| Formula | Symmetry | System | expt. | Method | Average volume per atom [Å³/atom] |
|---|---|---|---|---|---|
| InGa3O6 | R3 | - | - | GFN1-xTB (tight binding) | 11 |
| LiCuO | Cmme, No. 67 | - | LiCuO (I4/mmm): volume 11.50 Å³/atom (diffraction) | GGA-PBEsol | 12 |
| Mg₂OS | P6̄m2, No. 187 | at 10 GPa | - | AM05 | 12 |
| LaLu₂AlO₆ | Pmn2₁, No. 31 | - | - | GGA-PBEsol | 13 |
| PbNbAsO₆ | P312, No. 149 | - | - | MACE-MPA-0 (machine-learned potential) | 14 |
| BaAl₄ | I4/mmm, No. 139 | at 4 GPa | - | PET-OMat-S (machine-learned potential) | 22 |
| TaRuO₄ | Pmmm, No. 47 | - | - | r²SCAN | 11 |
| HgMgSeTe | P4/mmm, No. 123 | - | - | GGA-PBE | 26 |
| NbMoSe₄ | P6̄m2, No. 187 | - | - | PBE+D3(BJ) | 20 |
| W2Mo2SSe7 | Pm | +1.5% biaxial strain in the (001) plane | - | PBE+D3(BJ) | 20 |
| 4H-silicon carbide | P6₃mc, No. 186 | (101̄0) biaxial strain, ε = +1% | unstrained SiC (R3m): volume 10.33 Å³/atom (diffraction) | GFN1-xTB (tight binding) | 11 |
| VWGe₂Si₂ | P4/mmm, No. 123 | (001) biaxial strain, ε = +2% | - | optB86b-vdW | 15 |
| B2 RuTi | Pm-3m | - | volume 14.47 Å³/atom (diffraction) | GGA-PBE | 15 |
| In₇P₅As₂ | R3m, No. 160 | -1.2% [0001] uniaxial strain | - | GFN1-xTB (tight binding) | 27 |
| fluorite-type PtSn₂ | Fm3̄m, No. 225 | - | volume 22.25 Å³/atom (diffraction) | GGA-PBEsol | 22 |
| In₅Cl₉ | R3̄c, No. 167 | at 6 GPa | In5Cl9 (R-3c) at ambient pressure: volume 28.01 Å³/atom (diffraction) | GGA-PBEsol | 22 |
| L12 Ni3Fe | Pm-3m | at 5 GPa | Ni3Fe (Pm-3m) at ambient pressure: volume 11.14 Å³/atom (diffraction) | MACE-MPA-0 (machine-learned potential) | 11 |
| In₂GaAl₃N₆ | P31m, No. 157 | -2.4% [0001] uniaxial strain | - | MACE-MPA-0+D3(BJ) (machine-learned potential) | 12 |
| PbGePBr | Pmn2₁, No. 31 | (010) biaxial strain, ε = -1% | - | rev-vdW-DF2 | 25 |
| ScCr₂Si₃ | I4/mmm, No. 139 | - | - | GGA-PBE | 15 |
| AgCu | P4/mmm | - | - | GGA-PBEsol | 14 |
| Pb₂HfTiO₆ | I4mm, No. 107 | at 2.5 GPa | - | GGA-PBEsol | 13 |
| In₄GaAsSb₄ | R3̄m, No. 166 | at 1 GPa | - | r²SCAN | 26 |
| Cd₂AsI | R3̄m, No. 166 | (101̄0) biaxial strain, ε = -1% | - | PET-OMat-S (machine-learned potential) | 28 |